[GGA-PBEsol] ordered InAs0.8P0.2 (Imm2): volume per atom = 27.6 Å³ per atom
[r²SCAN] ordered Sn0.25Si0.25Ge0.5 (Pm), +1% [010] uniaxial strain: volume per atom = 25.1 Å³ per atom
[vdW-DF3-opt1] AgI (silver monoiodide) (P-3m1): volume per atom = 31.2 Å³ per atom [experiment: AgI (P6mm): volume 34.45 Å³/atom (diffraction)]
[LDA] BaZnOSe (P3m1): volume per atom = 21.6 Å³ per atom
[LDA] RhP (rhodium monophosphide) (P63/mmc): volume per atom = 14.0 Å³ per atom
[HSE] ordered Mg0.4Cd0.6S0.8Se0.2 (R3m), +1.5% biaxial strain parallel to (10-10): volume per atom = 25.4 Å³ per atom
[r²SCAN] Ir3Cu (P4/mmm): volume per atom = 13.6 Å³ per atom
[HSE] Ga4NAs2P (P3m1): volume per atom = 19.3 Å³ per atom
[HSE] Y2Se3 (diyttrium triselenide) (R-3c): volume per atom = 28.8 Å³ per atom
[sX-LDA] wurtzite magnesium telluride, under 2 GPa: volume per atom = 30.3 Å³ per atom [experiment: MgTe (P63mc) at ambient pressure: volume 32.42 Å³/atom (diffraction)]
[GGA-PBEsol] α-elemental tin, -0.5% biaxial strain parallel to (110): volume per atom = 34.8 Å³ per atom [experiment: unstrained Sn (Fd-3m): volume 34.19 Å³/atom (diffraction)]
[PET-OMat-S (machine-learned potential)] K2CaMgAs2 (P-4m2): volume per atom = 30.5 Å³ per atom